Computed values

* Hg6SSe5 (R3, No. 146): optB88-vdW calculated E_g 0.00 eV
* VMo2WS8 (Imm2, No. 44): r2SCAN+D3(BJ) calculated E_g 0.00 eV
* antimony telluride (R-3m, No. 166), ε_biax = +2% in the (0001) plane: HSE calculated E_g 0.00 eV [measured: unstrained Sb2Te3 (tetradymite, R-3m): band gap = 0.3 eV (298 K)]
* 1T-titanium diselenide, ε_biax = -0.8% in the (0001) plane: r2SCAN+rVV10 calculated E_g 0.00 eV [measured: unstrained TiSe2 (P-3m1): band gap = 0.07 eV]
* ferric arsenate (Cmcm, No. 63): GGA-PBE calculated E_g 0.00 eV
* PZT 50/50 (Fm-3m, No. 225): LDA calculated E_g 2.24 eV
* K2MnF4 (I4/mmm): HSEsol calculated E_g 4.67 eV
* C15 ZrMn2 (Fd-3m): GGA-PBE calculated E_g 0.00 eV